DFT results

According to LDA (VWN), CaMgSbH in P4/nmm (with the lattice vectors of CaMgBiH) has a calculated minimum direct band gap of 1.111 eV. According to GGA-PBEsol, zinc-blende BP ((111) in-plane biaxial strain of -3.6%) has a calculated minimum direct band gap of 2.717 eV. Measurements on BP (F-43m) find a smallest direct gap of 4.25 eV (film, photo- and electroreflectance).